First-principles data

With optB88-vdW, we obtain for the (10-10) surface of NiAs-type MoN (space group P63/mmc) (10.0 Å film) a computed E_gap of 0.0 eV. Measurements on bulk MoN (hexagonal, ordered, P63mc) find a band gap of 0 eV (a metal, no gap).
Calculations on the (11-20) facet of GaInAsSb (space group No. 160) (8.8 Å film) with DFT (PBE) yield a computed E_gap of 0.8 eV.
With PBEsol+D3(BJ), we obtain for the (10-10) facet of AlGa5N6 (space group No. 157) (14.3 Å film) a computed E_gap of 2.1 eV.
With HSE06 hybrid DFT, we obtain for the (110) surface of zinc-blende CdS (space group F-43m) (18.7 Å film) a computed E_gap of 2.3 eV. Experimentally, bulk CdS (zincblende, F-43m) has a band gap of 2.4 eV (300 K, direct).
With HSE06@PBE, we obtain for the (100) facet of polar orthorhombic ZrO2 (10.6 Å film) a computed E_gap of 5.6 eV. As measured, bulk ZrO2 (P21/c) has a band gap of 5.5 eV.
With DFT (PBE), we obtain for the (0001) facet of CO2 (space group No. 152) (4.6 Å film) a computed E_gap of 5.4 eV.
Calculations on the (10-10) surface of wurtzite BP (space group P63mc) (8.3 Å film) with HSE06@PBE yield a computed E_gap of 1.5 eV. In experiments on bulk BP (zinc blende, F-43m), the band gap is 2.02 eV (single crystal, 298 K, indirect, photo-emf at Au contact).
Calculations on the (11-20) surface of PbFCl (space group P63/mmc) (8.5 Å film) with DFT-LDA yield a computed E_gap of 3.8 eV. Experiment gives bulk PbFCl (P4/nmm) a band gap of 5.2 eV (single crystal, reflection spectroscopy).
Calculations on TiBiO3 (space group No. 167) with DFT (PBEsol) yield a computed E_gap of 0.0 eV.
With rev-vdW-DF2, we obtain for Re4S3Se2Te3 (space group No. 8) a computed E_gap of 0.0 eV.
With DFT (PBEsol), we obtain for Ba3B6Ge2O16 (space group P-1) a computed E_gap of 4.3 eV.
Calculations on the (10-10) facet of hcp La (15.9 Å film) with DFT (PBE) yield a computed E_gap of 0.0 eV. When bulk La (fcc, Fm-3m) is measured, the band gap is 0 eV (a metal, no gap).
Calculations on AgBiO2 (space group R-3m) with DFT (PBEsol) yield a computed E_gap of 0.8 eV.
Calculations on ZrHfO4 (space group No. 59) with DFT (PBE) yield a computed E_gap of 4.2 eV.
Calculations on the (001) facet of scheelite-type ZrGeO4 (10.5 Å film) with PBE0@PBE yield a computed E_gap of 6.7 eV.
Calculations on the (010) facet of PtTiSi2 (space group No. 31) (16.4 Å film) with DFT (PBEsol) yield a computed E_gap of 0.0 eV.
Calculations on a sheet of Ge2Al2S5 (space group P-3m1) (1 layer) with DFT (PBEsol) (remark: doubtful: the gap is so narrow that the bands may be crossed or inverted) yield a computed E_gap of 0.1 eV.
With HSE06@PBE, we obtain for the (11-20) facet of A-type Y2O3 (space group No. 164) (7.3 Å film) a computed E_gap of 4.2 eV. As measured, bulk Y2O3 (cubic, Ia-3) has a band gap of 5.6 eV.
Calculations on WSSe (space group No. 8) with HSE06@PBE yield a computed E_gap of 1.4 eV. As measured, WSSe (P3m1) has an optical gap of 1.9 eV (film, 1 layer, 0 K, photoluminescence).
Calculations on Si2CN4 (space group No. 41) with DFT-LDA yield a computed E_gap of 4.1 eV.
Calculations on an ultrathin sheet of PtS2 (space group No. 164) (1 layer) with r²SCAN+rVV10 yield a computed E_gap of 2.0 eV. In the lab, PtS2 (1T layered, P-3m1) shows a band gap of 1.03 eV (few layers, film, 3.8 nm, 77 K, STS).
Calculations on the (001) facet of B27-TiB (9.0 Å film) with DFT (PBE) yield a computed E_gap of 0.0 eV. Measurements on bulk TiB (Pnma) find a band gap of 0 eV (a metal, no gap).
With r²SCAN+rVV10, we obtain for ZrTiGe2Si2 (space group F222) a computed E_gap of 0.0 eV.
Calculations on an ultrathin sheet of BiSbTe3 (space group No. 12) (1 layer) with HSE06@PBE yield a computed E_gap of 1.2 eV.